DFT results

- TaO₂F (space group P4/mmm): r2SCAN meta-GGA calculated bandgap energy 3.4 eV [experiment: TaO2F (perovskite-type with empty A site, Pm-3m): band gap = 4.1 eV (powder, diffuse reflectance)]
- GaAl(NH3)Se3 (space group P21): rev-vdW-DF2 calculated bandgap energy 0.9 eV
- M'-YTaO₄: HSE06 hybrid DFT calculated bandgap energy 5.7 eV [experiment: optical gap = 5.1 eV (at an unstated temperature, from absorption and luminescence, on a powder)]
- h-BN-type MgO: HSE06 hybrid DFT calculated bandgap energy 5.0 eV [experiment: MgO (Fm-3m): band gap = 7.7 eV (direct, optical)]
- Ca₂GaSbO₆ (space group R3): HSE06 hybrid DFT calculated bandgap energy 5.2 eV
- Rb₁₆K₁₆NaO₈Cl₁₅ (space group P2): DD-r²SCANH with spin-orbit coupling calculated bandgap energy 2.8 eV
- LiCoC4O4 (space group P-43m): HSE06 hybrid DFT calculated bandgap energy 5.4 eV
- HoAl₃ (space group P6₃/mmc): r2SCAN meta-GGA (remark: 4f levels left out) calculated bandgap energy 0.0 eV
- Na₂Zn₂TeO₆ (space group C222₁): HSE06 hybrid DFT calculated bandgap energy 3.9 eV
- W₂P (space group P4/nmm): DFT-LDA calculated bandgap energy 0.0 eV
- MgTi₃V₂Si₂O₁₆ (space group P-4): HSE06 hybrid DFT calculated bandgap energy 4.5 eV
- BaPb₂O₃ (space group P-3): HSE06 hybrid DFT calculated bandgap energy 3.0 eV
- Ag₃InF₆ (space group P-31c): DD-RSH-CAM with spin-orbit coupling calculated bandgap energy 5.2 eV
- Fe₂O₃ (space group Imm2): HSE06 hybrid DFT calculated bandgap energy 3.8 eV [experiment: Fe2O3 (α): band gap = 2.2 eV (300 K, indirect)]
- Rb2Sn2O3 (space group I213): HSE06 hybrid DFT calculated bandgap energy 2.1 eV
- WO₃ (space group R3c): HSE06 hybrid DFT calculated bandgap energy 3.5 eV [experiment: WO3 (phase not stated): band gap = 2.8 eV (indirect, approximate)]
- MgNiHfTi3O10 (space group P2/m): HSE06 hybrid DFT calculated bandgap energy 3.5 eV
- LiCu3BeSi2SeS6 (space group Cc): HSE06 hybrid DFT calculated bandgap energy 1.9 eV
- Si₄O₇S₂ (space group C2/c): HSE06 hybrid DFT calculated bandgap energy 3.2 eV
- Na₂Li₄Au₃Sn₃ (space group P3m1): r²SCAN+rVV10 calculated bandgap energy 0.0 eV
- Li₄Co₂Al₅ (space group Cmcm): r2SCAN meta-GGA calculated bandgap energy 0.0 eV
- β-SnSe: HSE06 hybrid DFT calculated bandgap energy 0.5 eV [experiment: SnSe (phase not stated): band gap = 0.9 eV (indirect, bulk)]
- Ga₄Sb₃As (space group P6₃mc): r²SCAN+rVV10 calculated bandgap energy 0.4 eV [experiment: GaAs0.25Sb0.75 (alloy, F-43m): band gap = 0.68 eV (polycrystal, 300 K, optical)]
- BiGaO₃ (space group R3c): HSE06 hybrid DFT calculated bandgap energy 4.3 eV